Crystal, Symmetry, expt., Functional, Remark, Volume [Å³/atom]
Mg4I5Br3, No. 8, -, MACE-MPA-0+D3(BJ) (machine-learned potential), -, 31.8
Li2Mg, I4/mmm, -, DFT-PBE, -, 20.0
MgZnIn4O8, No. 216, -, SevenNet-0 (machine-learned potential), -, 13.3
chromium metal, No. 229, volume = 11.99 Å³/atom (diffraction), DFT-PBE, doubtful, 11.6
titanium orthosilicate, No. 150, -, RPBE, -, 19.5
Ga4PAs2Sb, Cm, -, DFT-PBE, -, 24.4
YSc2AlN4, No. 1, -, DFT-PBEsol, -, 11.5
Ni3Fe, Pmmn, Ni3Fe (Pm-3m): volume = 11.14 Å³/atom (diffraction), EAM (force field), -, 10.5
Rh3Te4, No. 12, -, CHGNet 0.3.0 (machine-learned potential), -, 22.6
GeSiN2O, P21, -, SevenNet-l3i5 (machine-learned potential), -, 13.1
Ni2Cu3, No. 12, -, DFT-PBEsol, -, 11.0
hexagonal GdH3O3, -, volume = 9.00 Å³/atom (diffraction), CHGNet 0.3.0 (machine-learned potential), -, 9.3